Calculated properties

Al₆Fe₆Ti (space group Immm) | r²SCAN | volume: 13.4 Å³ per atom
MnSrO₃ (space group Pm-3m) | r²SCAN | volume: 10.9 Å³ per atom; vs expt.: MnSrO3 (P63/mmc): volume = 11.64 Å³/atom (diffraction)
CuK₆Si₂O₈ (space group P-1) | r2SCAN+rVV10 | volume: 16.6 Å³ per atom
ZnIrTi (space group P-3m1) | r²SCAN | volume: 14.5 Å³ per atom
orthorhombic ZrCaO₃ (space group Pnma) | HSE06 | volume: 12.8 Å³ per atom; vs expt.: volume = 12.87 Å³/atom (diffraction)
gamma-P₃N₅ | r²SCAN | volume: 9.4 Å³ per atom; vs expt.: volume = 9.25 Å³/atom (diffraction)
InGaAsP (space group R3m) | r²SCAN | volume: 24.3 Å³ per atom
tetragonal BaO₂ | r²SCAN | volume: 16.9 Å³ per atom; vs expt.: volume = 16.52 Å³/atom (diffraction)
MoCrF₆ (space group R-3) | r2SCAN+U | volume: 12.9 Å³ per atom
Ca₂NaIO₆ (space group P2₁/c) | r2SCAN+rVV10 | volume: 12.5 Å³ per atom
Al₂InAs₃ (space group Cc) | r²SCAN | volume: 24.6 Å³ per atom
Fe₃B₂ (space group P4/mbm) | revTPSS | volume: 8.5 Å³ per atom
HgLu₃N (space group Pm-3m) | r²SCAN | volume: 19.9 Å³ per atom
Bi8S3 (space group R-3m) | r2SCAN+rVV10 | volume: 30.8 Å³ per atom
MnLaSi₂ (space group Cmcm) | PBEsol | volume: 17.9 Å³ per atom; vs expt.: volume = 18.86 Å³/atom (293 K, diffraction)
B2 RuTa | r²SCAN | volume: 15.8 Å³ per atom; vs expt.: volume = 16.19 Å³/atom (diffraction)